We ran GGA-PBE on C1 Li1 (space group Immm) (under biaxial strain of -1% in the (001) plane) and found that its strain energy E<sub>s</sub> is 0.922 meV/atom and its mean in-plane stress (negative in compression) is -1.271 GPa.

We ran revPBE+U on Mg3ZnO4 (space group Pm-3m) and found that its volume per atom is 9.7 Å3/atom.

When Al1 Ga1 La1 O6 Y1 (space group R3) is calculated with GGA-PBE, the computed energy gap is 4.52 eV.

We ran r²SCAN on Nb1 S1 Te1 (space group P-6m2) (ordering with P-6m2 symmetry, 30% of pairs unlike) (remark: doubtful) and found that its DOS near E<sub>F</sub> (about ±0.4 eV) is 0.831 states/eV per atom.

When O6 Pb2 Sn1 Zr1 (space group Pmm2) (under biaxial strain of +3.6% in the (010) plane) is calculated with HSE06@PBE, the computed energy gap is 3.31 eV.

When Ba1 Hf2 O6 Sr1 (space group P4/mmm) (under biaxial strain of +1.6% in the (001) plane) is calculated with vdW-DF-cx, the volume per atom is 14.6 Å3/atom.

We ran GGA-PBEsol on Ge1 Sc2 Te4 (space group F222) and found that its volume per atom is 28.0 Å3/atom.

We ran PET-OMAD-S (machine-learned potential) on Ge3 Si2 Sn1 (space group P3m1) and found that its bulk elastic modulus is 64 GPa.

Experimentally, ZrN (Fm-3m) has a bulk modulus of 248 GPa. We ran GGA-PBE on rock-salt ZrN and found that its bulk elastic modulus is 250 GPa.

When La1 O6 Ti2 Y1 (space group P4/mmm) is calculated with HSE, the computed energy gap is 0.00 eV.

In experiments on InN (F-43m), the highest zone-centre phonon is 457 cm⁻¹ (film, Raman scattering). When rock-salt InN (space group Fm-3m) is calculated with r²SCAN (remark: without LO-TO splitting), the highest Γ-point phonon frequency is 288 cm⁻¹.

We ran r²SCAN on Mg3 O8 Zn5 (space group Pm) (ε_[001] = +1%, uniaxial) and found that its direction-averaged hole mass m<sub>h</sub> (harmonic mean) is 0.952 m₀, its strain energy E<sub>s</sub> is 0.476 meV/atom and its stress along the uniaxial loading direction (positive for tension) is 1.235 GPa.

When N2 O1 Ti2 (space group Cmc2<sub>1</sub>) is calculated with GGA-PBE, the CBM effective mass is 0.94 m₀.

We ran MACE-MPA-0 (machine-learned potential) on Ag2 Ge1 O2 (space group C2/c) and found that its softest optical mode frequency at q = 0 (negative if unstable) is 28.64 cm⁻¹.

When C1 N2 Zr3 (space group C2/m) (ordering with C2/m symmetry, 56% of pairs unlike) is calculated with optB88-vdW, the volume per atom is 12.6 Å3/atom.

When Pd1 Si1 (space group Fm-3m) is calculated with GGA-PBE, the DOS near E<sub>F</sub> (about ±0.2 eV) is 0.540 states/eV per atom, the Fermi-surface average of v<sub>F</sub> is 9.344 10⁵ m/s and the total-energy difference E − E_P213 is 263.9 meV/atom.